Within SevenNet-l3i5 (machine-learned potential), Ti$_{3}$Ag$_{3}$Co$_{2}$ [R$\bar{3}$m, no. 166] is found to have a V/N of 15.7 Å³/atom.

Ba4ZrTaRu2O12 [R-3m] was studied in MACE-MPA-0 (machine-learned potential), where its V/N equals 14.8 Å³/atom.

chloranil (C$_{6}$Cl$_{4}$O$_{2}$) (+0.75% biaxial strain in the (001) plane) was studied in HSE06+D3, where its V/N equals 17.9 Å³/atom. Experimentally, unstrained C6Cl4O2 (P21/c) has a volume of 16.71 Å³/atom (123 K, diffraction).

Within r2SCAN+D3(BJ), Ag$_{2}$As$_{2}$SeS [Pc, no. 7] is found to have a V/N of 20.8 Å³/atom.